First-principles data

r²SCAN gives DySiO (R-3m) (remark: 4f levels left out) a calculated electronic band gap of 0.80 eV.
HSE06 predicts that zinc-blende silicon carbide has a calculated electronic band gap of 2.22 eV. As measured, it has a band gap of 2.3 eV (3C, indirect).
HSE06 predicts that zircon (ZrSiO4) has a calculated electronic band gap of 6.45 eV. In experiments on it, the band gap is 6.5 eV (body-centred tetragonal, approximate).
G0W0 with spin-orbit coupling predicts that CaNb2O6 (Pbcn) has a calculated electronic band gap of 5.75 eV.
HSE06 predicts that Li4Fe3Cr3Sb2O16 (Cm) has a calculated electronic band gap of 3.14 eV.
r²SCAN gives La2Ta2O7Cl2 (C2/m) a calculated electronic band gap of 3.53 eV.
HSE06 predicts that CsAuGeSe3 (C2/m) has a calculated electronic band gap of 1.80 eV.
r²SCAN predicts that TiV7 (R-3m) has a calculated electronic band gap of 0.00 eV.
r²SCAN predicts that fcc neodymium (Fm-3m) (no spin) (remark: 4f levels left out) has a calculated electronic band gap of 0.00 eV. Experimentally, Nd (dhcp, P63/mmc) has a band gap of 0 eV (a metal, no gap).
HSE06 predicts that Ag4TeSe5 (P-1) has a calculated electronic band gap of 0.52 eV.
HSE06 gives orthorhombic calcium zirconium oxide (Pnma) a calculated electronic band gap of 5.68 eV.
HSE06 predicts that sulphotsumoite (Bi3Te2S) has a calculated electronic band gap of 0.06 eV.
r²SCAN predicts that Th2Fe3B6 (Cmmm) (no spin) has a calculated electronic band gap of 0.00 eV.
r²SCAN gives zinc orthoarsenate (Zn3(AsO4)2) (P21/c) a calculated electronic band gap of 3.04 eV.
HSE06 gives columbite-type magnesium metavanadate a calculated electronic band gap of 3.56 eV.
HSE06 gives AuSb7Te16F48 (P1) a calculated electronic band gap of 0.61 eV.
HSE06 gives SrPb2(BO3)2 (P-3) a calculated electronic band gap of 4.35 eV.
r2SCAN+rVV10 predicts that In4SbTe3 (I4/mmm) has a calculated electronic band gap of 0.00 eV.
an optimally tuned hybrid with spin-orbit coupling gives pyrite-type zinc diselenide a calculated electronic band gap of 1.77 eV.
G0W0 with spin-orbit coupling gives Sc3Ga5O12 (Cm) a calculated electronic band gap of 5.53 eV.
HSE06 gives Sm2PdO4 (Cmce) (remark: 4f levels left out) a calculated electronic band gap of 1.68 eV.
HSE06+D3 predicts that MgIn2Se2S2 (R-3m) has a calculated electronic band gap of 2.25 eV.
r2SCAN+U gives σ-nickel(II) pyrophosphate a calculated electronic band gap of 4.20 eV.
r²SCAN gives NaCuZrSe3 (Cmcm) a calculated electronic band gap of 0.47 eV. In the lab, NaCuZrSe3 (Pnma) shows an optical gap of 1.0 eV (at an unstated temperature, by diffuse reflectance, on a powder).